DFT results

titanium aluminium carbide 312 (Ti3AlC2) (space group P63/mmc), under biaxial strain of -3% in the (11-20) plane by GGA-PBEsol -> volume per atom 12 Å3/atom
C6H10INPbS2 (space group P-1) by PET-OMAD-S+D3(BJ) (machine-learned potential) -> ΔE_f -0.2 eV/atom
cubic lanthanum aluminium oxide (space group Pm-3m) by HSE -> theoretical lowest direct band-gap energy E_dir 5.052 eV; vs expt.: LaAlO3 (R-3c): band gap 5.6 eV (single crystal, optical measurement)
K2CuAgHf2S6 (space group Amm2) by rev-vdW-DF2 -> volume per atom 22 Å3/atom
As4Ca2In2Sr (space group P1), ordered P1 structure by B3PW91 (remark: doubtful: it includes the strain energy of another functional's geometry) -> energy difference ΔE with respect to the C2/m ordered configuration 8.359 meV per atom
Ni5Pd (space group C2/m) by EAM (force field) (remark: without LO-TO splitting) -> maximum zone-center phonon frequency (no LO-TO splitting) 297 cm⁻¹
Al2CoGe2 (space group C2/m), fixed CoAl2Si2 cell by r²SCAN -> average nearest-neighbor distance 2.339 angstrom, first-shell ⟨d⟩ at the Ge site 2.635 angstrom
strontium pyrotantalate (Sr2Ta2O7) (space group Cmc21), +3% biaxial strain in (001), no Poisson relaxation by HSE -> theoretical E_g 4.3 eV; vs expt.: unstrained Sr2Ta2O7 (Cmcm): band gap 4.6 eV (powder)
Ga3Nb4 (space group P6/mmm), uniaxially strained by -0.5% along [1-100] by SG4 -> N(E) within ~0.2 eV of E_F 0.839 states/eV per atom, energy relative to the unstrained structure 0.355 meV per atom, σ_uniaxial (tensile > 0) -1.054 GPa
Ga3Mo2Si (space group Fdd2), fixed V2Ga3Si cell by r²SCAN -> N(E) within ~0.4 eV of E_F 0.333 states/eV per atom
AsGeZr3 (space group Cmcm) by HSE -> volume per atom 21 Å3/atom
Ag4Ge2HgS7 (space group Cc) by HSE -> theoretical lowest direct band-gap energy E_dir 1.732 eV
F6Fe2Pb (space group P-31m) by MS-PBEl -> N(E) within ~0.2 eV of E_F 0.908 states/eV per atom, spin polarization ratio near the Fermi energy -100 %, maximum local spin moment 3.715 Bohr magnetons
Ge7Si (space group P-4m2), uniaxially strained by +2% along [100] by r²SCAN -> volume per atom 23 Å3/atom
RuCu2O5 (space group I4mm) by vdW-DF2 -> theoretical E_g 0.0 eV
Ag2S2SiTe2Zn (space group C2) by HSE12s -> absorption edge at α = 10 μm⁻¹ 2.895 eV, reflectance R at λ = 589 nm 24.45 %, refractive index at a wavelength of 589 nm 2.954, extinction coefficient k at 589 nm 0.088, refractive index at a wavelength of 193 nm 2.258, extinction coefficient k at 193 nm 1.900